{"formula": "Ba2O6SrU", "sg": "P2_1/c, monoclinic", "xc": "DFT-HSE06", "calculated bandgap [eV]": 4.18}
{"formula": "Sc3In5O12", "sg": "Ia-3d", "xc": "DFT-HSE06", "calculated bandgap [eV]": 3.30}
{"formula": "Cu2S2SeSn", "sg": "Cmc2_1, orthorhombic", "xc": "DFT-HSE06", "calculated bandgap [eV]": 0.59}
{"formula": "Ge2OSr4", "sg": "P2_1/m, monoclinic", "xc": "DFT-r2SCAN", "calculated bandgap [eV]": 0.00}
{"formula": "Mg2HgSe3", "sg": "Cc", "xc": "DD-RSH-CAM with spin-orbit coupling", "calculated bandgap [eV]": 2.72}
{"formula": "CaZn2F6", "sg": "P-31m", "xc": "DFT-HSE06", "calculated bandgap [eV]": 7.25}
{"formula": "ordered Mg0.25Cd0.75Se", "sg": "Pmn2_1, orthorhombic", "xc": "DD-r²SCANH with spin-orbit coupling", "calculated bandgap [eV]": 2.51}
{"formula": "Bi2O6S", "sg": "Pnma, orthorhombic", "xc": "DFT-HSE06", "calculated bandgap [eV]": 3.88}
{"formula": "AuCsSeTe2", "sg": "C2/c, monoclinic", "xc": "DFT-HSE06", "calculated bandgap [eV]": 1.27}
{"formula": "ordered GeSe0.75S0.25", "sg": "Pmn2_1, orthorhombic", "xc": "DFT-HSE06", "calculated bandgap [eV]": 1.15, "measured": "GeSe0.75S0.25 (alloy, Pnma): band gap = 1.27 eV (nanostructure, diffuse reflectance)"}
{"formula": "double perovskite Ca3O6W", "xc": "DFT-HSE06", "calculated bandgap [eV]": 4.70, "measured": "band gap = 3.6 eV (powder, diffuse reflectance)"}
{"formula": "B4C16N16RhZn", "sg": "C2/m, monoclinic", "xc": "DFT-HSE06", "calculated bandgap [eV]": 3.47}
{"formula": "As7Ge4InRb2", "sg": "Cm, monoclinic", "xc": "r²SCAN+rVV10", "calculated bandgap [eV]": 0.47}
{"formula": "Ag3La20LiS32", "sg": "I-4, tetragonal", "xc": "r²SCANh", "calculated bandgap [eV]": 2.50}
{"formula": "Ag2In2STe3", "sg": "C2, monoclinic", "xc": "HSE06+D3", "calculated bandgap [eV]": 1.18}
{"formula": "Ga2SiTe", "sg": "I-42d, tetragonal", "xc": "G0W0 with spin-orbit coupling", "calculated bandgap [eV]": 1.43}
{"formula": "La5Mn5O16", "sg": "P1, triclinic", "xc": "DFT-r2SCAN", "calculated bandgap [eV]": 0.00}
{"formula": "BaCrO4", "sg": "I4_1/a, tetragonal", "xc": "DFT-HSE06", "calculated bandgap [eV]": 4.06, "measured": "BaCrO4 (Pnma): band gap = 2.63 eV (powder, UV-visible diffuse reflectance)"}
{"formula": "Mg2N8Si5", "sg": "Cc, monoclinic", "xc": "evGW0", "calculated bandgap [eV]": 5.62}
{"formula": "Ga2S2Te", "sg": "I4_1md, tetragonal", "xc": "an optimally tuned hybrid with spin-orbit coupling", "calculated bandgap [eV]": 3.44}
{"formula": "Sc3UN4", "sg": "I4/mmm", "xc": "DFT-r2SCAN", "calculated bandgap [eV]": 0.00}
{"formula": "AlSiCN", "sg": "P3m1", "case": "no spin", "xc": "DFT-HSE06", "calculated bandgap [eV]": 0.43}
{"formula": "Cr3O8P2", "sg": "P2_1/c, monoclinic", "xc": "r²SCAN+U+rVV10", "calculated bandgap [eV]": 2.10}
{"formula": "ZnMnSi2O6", "sg": "C2/c", "xc": "DFT-HSE06", "calculated bandgap [eV]": 3.97}